Calculated properties

Formula & Symmetry & Case & experiment & Method & Remark & Result \\
\hline
orthorhombic YAg₃Al₂ & Cmmm, #65 & - & - & BLYP & - & density of electronic states g(E) within roughly 0.2 eV on either side of the Fermi level 0.407 states/eV per atom \\
tetragonal Hf₄FeGa & P4/mcc, #124 & - & - & HISS+SOC & - & density of electronic states g(E) within roughly 0.4 eV on either side of the Fermi level 0.655 states/eV per atom \\
Sc4S2TeSeCl4 & Cm & - & - & r2SCAN+D3(BJ) & - & hole effective mass mh* harmonically averaged over directions 0.671 m_0 \\
N & Immm & at 4.5 GPa & N2 (Pa-3): optical gap = 8.5 eV (film, 6 K, VUV absorption) & HSE06+D3 & - & calculated energy band gap 8.6 eV \\
trigonal MgZn₂SSe₂ & P3m1, #156 & - & - & RPA@r2SCAN & - & formation enthalpy -1.0 eV per atom \\
Ba2PbZr3O9 & C2 & +2.4% biaxial strain in the (100) plane & - & PBEsol & - & me* 0.67 m_0 \\
rhombohedral MnZrF₆ & R3̄, #148 & - & - & PBEsol+SOC & - & maximum local spin moment 4.575 μ_B; magnitude of the largest atomic orbital magnetic moment 0.001 μ_B \\
MgCdHg2Se4 & I-42m & - & - & HSE06 & - & calculated lowest direct band-gap energy E_dir 1.108 eV \\
In2Al5As6Sb & R3m & +1.5% uniaxial strain along [1-100], other dimensions held & - & HSE06 & - & calculated lowest direct band-gap energy E_dir 0.293 eV \\
tetragonal Ag₃TlGa₂Se₆ & I4̄, #82 & - & - & r2SCAN & - & me* 0.05 m_0 \\
triclinic ordered Mg₁.₅Zn₀.₅PbS₂Se & P1, #1 & - & - & PBEsol & - & me* 0.59 m_0 \\
Y3Zn4Al2 & C2/m & - & - & PBEsol & - & formation enthalpy -0.5 eV per atom \\
rhombohedral GaBSb₂ & R3m, #160 & - & - & r2SCAN & - & formation enthalpy 0.2 eV per atom \\
LaYCo2CSi2 & Cm & - & - & PBEsol & - & formation enthalpy -0.7 eV per atom \\
hexagonal Zr₃NbMg₂C₂ & P6̄m2, #187 & - & - & r2SCAN & - & formation enthalpy -0.5 eV per atom \\
chalcopyrite CuGaS2 & I-42d & - & electron mass = 0.13 m_e (phase-shift-difference) & HSE06 & - & me* 0.20 m_0 \\
hexagonal KO & P6₃/mmc, #194 & - & KO (Cmce): highest zone-centre phonon = 762 cm⁻¹ (powder, Raman) & PBEsol & without LO-TO splitting & ω_max(Γ) 808 1/cm \\
orthorhombic KInS₂ & Pccn, #56 & using the AgInS₂ cell parameters & - & r2SCAN & doubtful: a control may not isolate what it is meant to, or may not be quite as described & optical transition energy (median) 6.216 eV \\
monoclinic PdFe₄ & C2/m, #12 & - & - & r2SCAN & - & mean atomic volume 13 Å3/atom \\
rhombohedral Al₂B₃P₄As & R3m, #160 & - & - & WC & doubtful: it includes the strain energy of another functional's geometry & formation enthalpy -0.2 eV per atom \\
tetragonal MnRh₂In & P4/mmm, #123 & under biaxial strain of -1% in the (001) plane & - & optB86b-vdW & - & net magnetic moment μ 1.1 Bohr magnetons per atom \\
trigonal ZrNb₂WS₈ & P3m1, #156 & - & - & vdW-DF3-opt2 & - & density of electronic states g(E) within roughly 0.4 eV on either side of the Fermi level 0.461 states/eV per atom \\
orthorhombic Ta₄TiPt₃ & Cmmm, #65 & - & - & LAK & doubtful: it includes the strain energy of another functional's geometry & formation enthalpy -0.5 eV per atom \\
TaFeNi2 & P4/mmm & - & - & HSE06 & - & density of electronic states g(E) within roughly 0.2 eV on either side of the Fermi level 0.213 states/eV per atom; near-EF spin polarization -83.17 %; maximum local spin moment 2.056 μ_B \\
tetragonal Hf₂Al & I4/mmm, #139 & - & - & RPA@r2SCAN & - & formation enthalpy -0.3 eV per atom \\
tetragonal W₃Si₂ & P4/mbm, #127 & - & - & HSE06 & - & calculated energy band gap 0.0 eV \\
rhombohedral Hf₂MnCo₃ & R3̄m, #166 & - & - & r2SCAN & doubtful & mean atomic volume 14 Å3/atom \\
monoclinic ordered Sr₀.₅Ca₀.₅As₂O₄ & Cm, #8 & - & - & LDA & - & me* 1.46 m_0 \\
VFePdNi & P2/m & - & - & r2SCAN & doubtful & mean atomic volume 13 Å3/atom \\
hexagonal V₃MnGa₂C₂ & P6̄m2, #187 & - & - & PET-OMat-S (machine-learned potential) & - & bulk modulus B0 159 GPa \\
MAX-phase Ta₂GaC & - & under 16 GPa & - & SG4 & - & mean atomic volume 13 Å3/atom \\
Cs2LiYI6 & Fm-3m & +2% uniaxial strain along [110] & - & HSE06 & - & calculated density 4.249 g/cm³; average nearest-neighbour interatomic distance 3.243 Å; minimum first-shell coordination distance d_min of Y 3.009 Å; maximum distance from Y to its first-shell neighbors 3.017 Å; mean transverse strain ε_trans -0.541 % \\